Calculated properties

Within PBE, rhombohedral GaAlO<sub>3</sub> (R3c) (-2% biaxial strain in the (0001) plane) is found to have a mean atomic volume of 9.1 Å³ per atom.

L10 AuAg (P4/mmm) (+1% biaxial strain in the (100) plane) was studied in LDA (VWN), where its density of electronic states g(E) within roughly 0.2 eV on either side of the Fermi level equals 0.254 states/eV per atom and its average Fermi velocity equals 11.30 10⁵ m/s.

tetragonal SrMgS<sub>2</sub> (P4/mmm) (on the lattice of SrMgSe2) was studied in r2SCAN+rVV10, where its hole effective mass m<sub>h</sub>* harmonically averaged over directions equals 0.526 mₑ.

Within GFN1-xTB (tight binding), cubic TiSi<sub>3</sub>Ge<sub>4</sub> (P-43m) (remark: doubtful: the gap is so narrow that the bands may be inverted) is found to have a hole effective mass m<sub>h</sub>* harmonically averaged over directions of 2.092 mₑ.

orthorhombic In<sub>3</sub>PAs<sub>2</sub> (Pmm2) (-2% biaxial strain in the (001) plane) was studied in r²SCAN, where its a equals 4.188 Å, its unit-cell parameter b equals 12.57 Å, its lattice constant c equals 6.161 Å, its mass per unit volume equals 5.380 g/cm³, its average nearest-neighbor distance equals 2.582 Å and its shortest P–neighbor distance in the first coordination shell equals 2.554 Å.

hexagonal ordered Ge<sub>0.75</sub>Si<sub>0.25</sub> (P6<sub>3</sub>mc) (+3% shear strain between [0001] and [1-100]) was studied in Tersoff (force field), where its E(ε) − E(0) equals 3.221 meV/atom and its shear component of the stress tensor equals 1.561 GPa.

Within PW91, rhombohedral ordered LiTa<sub>0.5</sub>Nb<sub>0.5</sub>O<sub>3</sub> (R-3) is found to have a formation enthalpy of -2.74 eV per atom.

cubic elemental silver (Ag) (Fm-3m) (+3% uniaxial strain along [110], other dimensions held) was studied in PBEsol, where its density of electronic states g(E) within roughly 0.2 eV on either side of the Fermi level equals 0.270 states/eV per atom, its average Fermi velocity equals 14.01 10⁵ m/s and its applied uniaxial stress (σ > 0 for tension) equals 3.769 GPa.

Within PBEsol, orthorhombic CoMnCS (Pmn2<sub>1</sub>) is found to have a formation enthalpy of -0.07 eV per atom.

β-quartz GeO2 (P6222) (at 8 GPa) was studied in PET-OMat-S+D3(BJ) (machine-learned potential), where its mean atomic volume equals 15.1 Å³ per atom. As measured, GeO2 (P42/mnm) at ambient pressure has a volume of 9.26 Å³/atom (diffraction).

Within PBE, rhombohedral ordered CdS<sub>0.5</sub>Se<sub>0.5</sub> (R3m) is found to have an electron effective mass of 0.08 mₑ.

Within revPBE, a free-standing 2D crystal of WVS₂Se₂ (remark: doubtful) is found to have a work function φ of 5.24 eV.